How well do first-principles methods describe half-Heusler MnPtSn?

Volume: calculated: PET-OMat (a learned potential that was trained on PBE), at its own relaxed structure and not DFT's 19.96 Å³/atom; optB86b-vdW 19.55 Å³/atom; PBEsol 19.09 Å³/atom; LDA 18.41 Å³/atom; B3LYP 21.27 Å³/atom; revPBE 20.47 Å³/atom; RPBE 20.63 Å³/atom; r2SCAN0 20.22 Å³/atom; vdW-DF2 22.01 Å³/atom; PBE 20.02 Å³/atom; PBE0 20.39 Å³/atom; AM05 19.05 Å³/atom; r2SCAN 19.92 Å³/atom; r2SCAN+D4 19.74 Å³/atom | experiment: 20.47 Å³/atom (diffraction)
Net moment: calculated: PBE0 1.47 μB/atom; PBE 1.22 μB/atom; LDA 1.153 μB/atom; PBE+D3 1.197 μB/atom; HSE06 1.442 μB/atom; LAK 1.236 μB/atom; vdW-DF3-opt2 1.197 μB/atom; PBEsol 1.18 μB/atom; revPBE+D3 1.197 μB/atom; r2SCAN 1.318 μB/atom; optB86b-vdW 1.203 μB/atom; r2SCAN+D4 1.31 μB/atom; HSE12s 1.482 μB/atom; r2SCANh 1.43 μB/atom | experiment: 1.14 μB (saturation moment per atom, C1b); 1.17 μB (saturation moment per atom, C1b)
Lattice constant a: calculated: rVV10 6.261 Å; vdW-DF-cx 6.14 Å; HSE06 6.254 Å; B3LYP 6.343 Å; vdW-DF2 6.416 Å; LDA 6.045 Å; PBE0 6.255 Å; PBE 6.217 Å; vdW-DF3-opt2 6.165 Å; r2SCANh 6.229 Å; PBEsol 6.119 Å; BEEF-vdW 6.287 Å; r2SCAN+D4 6.188 Å; r2SCAN 6.209 Å | experiment: 6.264 Å (diffraction)